Crystal	Symmetry	Method	Computed Eg [eV]	experiment
CaZnO2	R-3m	hybrid DFT (HSE06)	4.44	-
monoclinic Cu16Zn8InSn7Te7Se24Cl	Cm, monoclinic	HSEsol	0.65	-
triclinic silver vanadium oxide Ag11V4O16	P1, triclinic	r2SCAN+U	0.00	-
triclinic La8PdTa6WO32	P1, triclinic	r2SCANh	1.95	-
monoclinic nickel copper germanide NiCu11Ge4	P21/m, monoclinic	hybrid DFT (HSE06)	0.00	-
BaBi2Ru8O24	Cm	hybrid DFT (HSE06)	1.96	-
monoclinic BaSiP2	C2/c, monoclinic	hybrid DFT (HSE06)	1.44	-
Pb2Ti3O8	C2/m	hybrid DFT (HSE06)	2.92	-
orthorhombic Ga32As8P23N	C222, orthorhombic	r2SCANh	1.90	-
ternary skutterudite Ge3Ir2S3	R-3, rhombohedral	hybrid DFT (HSE06)	1.58	-
YFeB4	Pbam	DFT (r2SCAN)	0.00	-
monoclinic strontium bismuth oxide SrBiO3	C2/m, monoclinic	DFT (r2SCAN)	0.61	-
tetragonal Li2TeO4	P4122, tetragonal	DFT (r2SCAN)	3.26	-
monoclinic actinium tantalum oxide AcTaO4	C2/c, monoclinic	r2SCAN+rVV10	4.74	-
CdGeO3 perovskite	-	hybrid DFT (HSE06)	2.94	-
Mg4SnGe11Se24	P2	hybrid DFT (HSE06)	1.57	-
Mg2ScAlO5	R3m	hybrid DFT (HSE06)	5.71	-
roquesite (CuInS2)	-	HSE06 with spin-orbit coupling	1.18	band gap = 1.53 eV (chalcopyrite)
monoclinic lanthanum aluminum bromide LaAlBr6	C2/c, monoclinic	DFT (r2SCAN)	3.43	-
monoclinic gallium aluminum telluride GaAlTe3	Cc, monoclinic	hybrid DFT (HSE06)	1.71	-
rhombohedral lithium scandium rhodium bromide LiSc6RhBr12	R-3, rhombohedral	DFT (r2SCAN)	0.17	-
orthorhombic sodium bismuth sulfide NaBiS2	Fdd2, orthorhombic	HSE06 with spin-orbit coupling	0.84	NaBiS2 (alloy, Fm-3m): band gap = 1.4 eV (nanostructure, optical absorption)
triclinic Ba18AgN6F17	P1, triclinic	DD-RSH-CAM with spin-orbit coupling	2.64	-
triclinic CuAu7(SeO3)8	P-1, triclinic	hybrid DFT (HSE06)	0.90	-